Ti7CN6 (R-3m) by GGA-PBEsol -> electronic density of states near the Fermi level (within about 0.4 eV) 0.377 states/eV per atom
pyrite-type palladium diarsenide, Pt incorporated on the Pd sublattice, 1 in 8 by optB88-vdW -> electronic density of states near the Fermi level (within about 0.4 eV) 0.276 states/eV per atom
Sn5C3 (tin carbide) (P-43m) by GGA-PBEsol -> electronic density of states near the Fermi level (within about 0.4 eV) 0.268 states/eV per atom
Hf6AgBi2 (P-62m) by MS2 -> electronic density of states near the Fermi level (within about 0.4 eV) 0.660 states/eV per atom
pyrite-type silicon diphosphide by GGA-PBEsol -> electronic density of states near the Fermi level (within about 0.4 eV) 0.135 states/eV per atom
SnGeSe4 (P-3m1), neutral Se vacancy (next to 3 Sn), 24-atom cell by r²SCAN+D3(BJ) -> electronic density of states near the Fermi level (within about 0.4 eV) 0.156 states/eV per atom
La3TiAl2O9 (lanthanum titanium aluminum oxide) (P-3m1) by GGA-PBE (remark: doubtful) -> electronic density of states near the Fermi level (within about 0.4 eV) 0.276 states/eV per atom, electron spin polarization in an energy window around E_F 61.87 %
intermetallic VWFe4Al2 (P4/mmm) by GGA-PBEsol (remark: doubtful) -> electronic density of states near the Fermi level (within about 0.4 eV) 0.586 states/eV per atom, electron spin polarization in an energy window around E_F 36.39 %
RhNiAs (rhodium nickel arsenide) (P4/nmm), neutral As-on-Rh antisite defect, 24-atom cell by LAK -> electronic density of states near the Fermi level (within about 0.4 eV) 0.348 states/eV per atom
BaSr2Co3O6 (barium strontium cobalt oxide) (C2) by GGA-PBE -> electronic density of states near the Fermi level (within about 0.4 eV) 0.556 states/eV per atom, electron spin polarization in an energy window around E_F -74.04 %, maximum local spin moment 2.444 μ_B
C15 Zn2Mg (Fd-3m), Ti incorporated on the Mg sublattice, 1 in 8 by GGA-PBEsol -> electronic density of states near the Fermi level (within about 0.4 eV) 0.332 states/eV per atom
B2 AlIr (Pm-3m), Sn incorporated on the Al sublattice, 1 in 16 by WC (remark: doubtful) -> electronic density of states near the Fermi level (within about 0.4 eV) 0.355 states/eV per atom
HfBaGe2Cl (Cc), Sn incorporated on the Ge sublattice (4-fold site), 25% Sn by MS2 -> electronic density of states near the Fermi level (within about 0.4 eV) 0.416 states/eV per atom
intermetallic NaAg2 (P6/mmm), Cd incorporated on the Ag sublattice, 1 in 18 by r²SCAN -> electronic density of states near the Fermi level (within about 0.4 eV) 0.261 states/eV per atom
CaCo2As2 (calcium cobalt arsenide) (I4/mmm) by r²SCAN+rVV10 -> electronic density of states near the Fermi level (within about 0.4 eV) 0.517 states/eV per atom, maximum local spin moment 0.869 μ_B [measured: ordered moment = 0.37 μB (for Co, 10 K, saturation magnetisation)]
ZrN (zirconium nitride) (P-3m1) by optB88-vdW -> electronic density of states near the Fermi level (within about 0.4 eV) 0.361 states/eV per atom
Hf2Ti3NbN6 (hafnium titanium niobium nitride) (C2/m), C incorporated on the N sublattice (next to 3 Hf and 3 Ti), 16.7% C by DFT-LDA -> electronic density of states near the Fermi level (within about 0.4 eV) 0.373 states/eV per atom
HfTi2N3 (hafnium titanium nitride) (P2/m), neutral N vacancy (site 3 of 4), 24-atom cell by r²SCAN+SOC -> electronic density of states near the Fermi level (within about 0.4 eV) 0.404 states/eV per atom
orthorhombic platinum silicide (Pnma), Co incorporated on the Pt sublattice, 1 in 16 by GGA-PBE -> electronic density of states near the Fermi level (within about 0.4 eV) 0.269 states/eV per atom
CeRu2Si2 (cerium ruthenium silicide) (I4/mmm), Ni incorporated on the Si sublattice, 10% Ni by r²SCAN -> electronic density of states near the Fermi level (within about 0.4 eV) 0.880 states/eV per atom, electron spin polarization in an energy window around E_F 31.75 %, total spin moment m_s of the cell 4.23 μ_B, maximum local spin moment 0.724 μ_B
GaAl5N3As3 (P3m1), neutral Al-on-As antisite (next to 1 Al and 3 Ga), 48-atom cell by PBE+D4 -> electronic density of states near the Fermi level (within about 0.4 eV) 0.089 states/eV per atom
HfTi2C3 (hafnium titanium carbide) (P-3m1), neutral O in an interstitial position, 24-atom cell by r²SCAN -> electronic density of states near the Fermi level (within about 0.4 eV) 0.148 states/eV per atom
RuIrBr6 (ruthenium iridium bromide) (P-31m) by r²SCAN -> electronic density of states near the Fermi level (within about 0.4 eV) 0.334 states/eV per atom
Co2NiSi6 (cobalt nickel silicide) (C2/m), neutral Co vacancy, 36-atom cell by r²SCAN -> electronic density of states near the Fermi level (within about 0.4 eV) 0.201 states/eV per atom